Calculated properties

## WSnLi2O6 in R3, V_W (q = 0) defect, 40-atom cell, chemical potentials of the pure elements
DFT (PBEsol) results
remark: doubtful
defect formation enthalpy ΔH_f: 18.42 eV

## NiCoMn2 in P4/mmm
DFT (PBEsol) results
average volume per atom: 11.5 Å^3/atom

## Hf2ZrBa3O9 in P4/mmm, V_Hf (q = 0) defect, 30-atom cell, chemical potentials of the pure elements
DFT (r2SCAN) results
remark: doubtful: it includes the strain energy of another functional's geometry
defect formation enthalpy ΔH_f: 18.13 eV

## In2PSb in R3m, (11-20) surface, 8.8 Å film
DFT (PBEsol) results
ionisation energy: 4.86 eV

## zincblende HgSe, (110) facet, film 10.9 angstroms in thickness
hybrid DFT (HSE06) results
computed energy gap: 0.99 eV
experiment: bulk HgSe (F-43m): band gap 0.0 eV (zero-gap material)

## PbBr2 in P3m1, sheet, 4 ML
r²SCAN+rVV10 results
computed lowest direct bandgap: 2.958 eV
experiment: bulk PbBr2 (Pnma): band gap 4.1 eV (8 K, two-photon excitation spectroscopy)

## BiSbS2Te in Cm
PBE+D3(BJ) results
electron effective mass m*: 0.16 m_0

## GaTiCl6 in R3, sheet, 1 monolayer
rVV10 results
cleaving energy: 0.24 J/m²

## GaAl5N6 in P31m, (10-10) facet, film 14.1 angstroms in thickness
HSE06@PBE results
CBM depth below vacuum: 2.53 eV

## Ga2NP in P3m1, S_N defect, substitution level 1/9
DFT (PBE) results
a-axis length: 3.621 Å
c: 5.908 Å
mean distance between the dopant and its 4 nearest neighbours: 2.488 Å
change in cell volume per atom: 3.975 %

## AlIn2P2As in P3m1
DFT (LDA) results
computed maximum bandgap in the neighbourhood of the Fermi energy: 0.672 eV
computed electronic gap between occupied and empty levels: 0.672 eV

## SnSiGe2S4Se4 in Pm, V_S (q = 0) defect (next to 2 Ge and 1 Sn), supercell size: 24 atoms
r²SCAN+D3(BJ) results
mean radial shift ⟨Δr⟩ of the defect's first neighbours (negative if inward): 0.138 Å
maximum host-atom displacement: 0.801 Å

## W2Ta2Se7Te in P3m1, S_Se defect (site 5 of 7), substitution level 1/21
PET-OMAD-S (machine-learned potential) results
remark: doubtful: it includes the strain energy of another functional's geometry
substitution energy: -0.36 eV

## ordered Si0.5Ge0.5O2 in P21
SevenNet-0 (machine-learned potential) results
heat of formation: -2.23 eV/atom

## C54 TiSi2, (001) facet, film 4.3 angstroms in thickness
DFT (r2SCAN) results
work function φ: 3.89 eV
experiment: TiSi2 (Fddd): work function 3.95 eV

## Ti3CN2 in C2/m, V_Ti (q = 0) defect (site 3 of 4), 36-atom cell, chemical potentials of the pure elements
PET-OMat-S (machine-learned potential) results
defect formation enthalpy ΔH_f: 4.88 eV

## In5GaN6 in P31m, (10-10) surface, 15.6 Å film
r²SCAN+D3(BJ) results
remark: doubtful: it includes the strain energy of another functional's geometry
surface energy σ: 1.75 J/m²

## ZnMg2Ba3B3O9F3 in R3
r²SCAN0 results
remark: doubtful: it includes the strain energy of another functional's geometry
excess enthalpy over a mechanical mixture of P-6 BaZnBO3F and P-6 BaMgBO3F: -1.786 meV per atom

## Hf2SSeTe2 in P3m1, F_i (q = 0) defect, 24-atom cell, chemical potentials of the pure elements
DFT (LDA) results
remark: doubtful: it includes the strain energy of another functional's geometry
defect formation enthalpy ΔH_f: -3.33 eV

## SiO2, (110) film, thickness t ≈ 11 Å
hybrid DFT (HSE06) results
CBM depth below vacuum: 3.92 eV

## Cd2Zn3S3Te2 in R3m
Stillinger-Weber (force field) results
elastic modulus C44: 27.21 GPa

## ordered Al0.5Ga0.5N in P3m1, V_Al (q = 0) defect (site 2 of 2), supercell size: 32 atoms
PW91 results
computed maximum bandgap in the neighbourhood of the Fermi energy: 1.503 eV
computed electronic gap between occupied and empty levels: 0.063 eV

## Mo4S7Se in Cm, Cl substituting for S (site 2 of 7), 7.14% Cl
rev-vdW-DF2 results
computed maximum bandgap in the neighbourhood of the Fermi energy: 0.565 eV
computed electronic gap between occupied and empty levels: 0.000 eV

## rocksalt TiC in Fm-3m
MACE-MPA-0 (machine-learned potential) results
G_VRH: 204.0 GPa
modulus of elasticity (Hill average): 490.5 GPa
elastic modulus C11: 604.6 GPa
elastic modulus C12: 109.6 GPa
elastic modulus C44: 179.2 GPa
Poisson's ratio ν_H in the Hill approximation: 0.202
experiment: shear modulus 182 GPa (cubic, 293 K, polycrystal average from single-crystal data), Young's modulus 440 GPa, C11 500 GPa (cubic, single crystal, 298 K), C12 113 GPa (cubic, single crystal, 298 K), C44 175 GPa (NaCl structure), Poisson's ratio 0.19 (bulk value)